Calculated properties

According to DFT (PBEsol), the Pt-Pd-Co-Ni compound Pt2Pd2CoNi3 (C2/m) has a Poisson's ratio (Voigt–Reuss–Hill average) of 0.315, a polycrystalline longitudinal sound velocity of 5.150 km/s, a transverse acoustic velocity vT in polycrystalline form of 2.677 km/s and a Debye temperature from elastic constants of 381.7 K. According to DFT (PBEsol), the rhodium tin antimonide Rh6SnSb (Fm-3m) has a Poisson's ratio (Voigt–Reuss–Hill average) of 0.318, a polycrystalline longitudinal sound velocity of 5.507 km/s, a transverse acoustic velocity vT in polycrystalline form of 2.844 km/s and a Debye temperature from elastic constants of 385.3 K. According to HSE06 hybrid DFT, the magnesium indium fluoride MgInF6 (Fm-3m) has a Poisson's ratio (Voigt–Reuss–Hill average) of 0.370. Experiment gives Ti3AlC (Pm-3m) a Poisson's ratio of 0.25 (powder). At the DFT (PBEsol) level, perovskite Ti3AlC shows a Poisson's ratio (Voigt–Reuss–Hill average) of 0.228, a polycrystalline longitudinal sound velocity of 8.475 km/s, a transverse acoustic velocity vT in polycrystalline form of 5.028 km/s and a Debye temperature from elastic constants of 684.5 K. At the MACE-MPA-0+D3(BJ) (machine-learned potential) level, Sr2ZnSeO6 (Fm-3m) shows a Poisson's ratio (Voigt–Reuss–Hill average) of 0.261, a polycrystalline longitudinal sound velocity of 6.458 km/s, a transverse acoustic velocity vT in polycrystalline form of 3.671 km/s and a Debye temperature from elastic constants of 531.9 K. At the DFT (PBEsol) level, the Mg-Ti-Ta compound MgTi2Ta (Cmmm) shows a Poisson's ratio (Voigt–Reuss–Hill average) of 0.323, a polycrystalline longitudinal sound velocity of 4.631 km/s, a transverse acoustic velocity vT in polycrystalline form of 2.367 km/s and a Debye temperature from elastic constants of 301.0 K. At the DFT (PBEsol) level, the cesium rubidium nickel oxide CsRbNiO2 (Cmcm) shows a Poisson's ratio (Voigt–Reuss–Hill average) of 0.318, a polycrystalline longitudinal sound velocity of 3.085 km/s, a transverse acoustic velocity vT in polycrystalline form of 1.595 km/s and a Debye temperature from elastic constants of 184.9 K. In the lab, Bi2Pt (cubic beta phase, Pa-3) shows a Debye temperature of 199 K (single crystal, calorimetric, relaxation calorimetry). At the DFT (PBEsol) level, the Bi-Pt compound Bi2Pt (Fm-3m) shows a Poisson's ratio (Voigt–Reuss–Hill average) of 0.367, a polycrystalline longitudinal sound velocity of 3.208 km/s, a transverse acoustic velocity vT in polycrystalline form of 1.469 km/s and a Debye temperature from elastic constants of 166.8 K.